Simulation summary

Measurements on CdPd (P4/mmm) find a volume of 16.64 Å³/atom (diffraction). Within DFT (r2SCAN), CdPd (P-6m2) is found to have a mean atomic volume of 17.3 Å^3/atom.
CsCl-type ScCd was studied in DFT (PBEsol), where its mean atomic volume equals 21.2 Å^3/atom.